First-principles data

With r2SCAN, we obtain for MgB₂O₄ (Pc) a bulk modulus of 168 GPa.

With r2SCAN, we obtain for TaVCr (Imma) a bulk modulus of 235 GPa.

With r²SCAN+rVV10, we obtain for Ba₂MgBi₆ (Fm3̄m) a bulk modulus of 40 GPa.

Calculations on Ba₂NiF₆ (I4/mmm) with r²SCAN+U yield a bulk modulus of 69 GPa.

With r2SCAN, we obtain for SrCaZn₂Pb₂ (P3m1) a bulk modulus of 40 GPa.

With r²SCAN+rVV10, we obtain for Bi₂O₃ (Cmc2₁) a bulk modulus of 28 GPa. Experiment gives Bi2O3 (alpha, monoclinic, P21/c) a bulk modulus of 85.4 GPa (powder, 300 K, high-pressure synchrotron XRD).

With r²SCAN+rVV10, we obtain for Tl₂Cu₂SnSe₄ (P4₂/mcm) a bulk modulus of 34 GPa.

With r2SCAN, we obtain for InGaCm₂O₆ (P2₁/c) a bulk modulus of 179 GPa.

With r²SCAN+rVV10, we obtain for RbPbF₃ (Pna2₁) a bulk modulus of 33 GPa.

Calculations on antiperovskite MgCo₃C with r2SCAN yield a bulk modulus of 183 GPa.

With r2SCAN, we obtain for CsCuO₂ (Cmcm) a bulk modulus of 35 GPa.

Calculations on NaCa₂Ru₂Si₂ (I4/mmm) with r2SCAN yield a bulk modulus of 42 GPa.

Calculations on BiPd₃O₄ (Pm3̄n) with r²SCAN+rVV10 yield a bulk modulus of 191 GPa.

Calculations on NaSbTeO₆ (R3) with r2SCAN yield a bulk modulus of 56 GPa.

Calculations on AgAuTe (P2₁/c) with r²SCAN+rVV10 yield a bulk modulus of 41 GPa.

Calculations on LuNi₄Al (Cmmm) with r2SCAN yield a bulk modulus of 159 GPa.

Calculations on BaLaAgTe₃ (Cmcm) with r²SCAN+rVV10 yield a bulk modulus of 37 GPa.

With r2SCAN, we obtain for cubic BAs (F4̄3m) a bulk modulus of 141 GPa. When BAs (F-43m) is measured, the bulk modulus is 148 GPa (zinc blende).

With r2SCAN, we obtain for VMo3H4 (P63/mmc) (no spin) a bulk modulus of 258 GPa.

Calculations on Co2VO4 (P41) with r²SCAN+U yield a bulk modulus of 177 GPa.

With PBE, we obtain for LuTi2B2O (Cmmm) a bulk modulus of 188 GPa.

With r²SCAN+rVV10, we obtain for Cs₂Pt₃S₄ (Fmmm) a bulk modulus of 32 GPa.

Calculations on Li₂CaYbBi₂ (P3̄m1) with r2SCAN yield a bulk modulus of 36 GPa.

With r2SCAN, we obtain for BaCu2O4 (Fmmm) a bulk modulus of 68 GPa.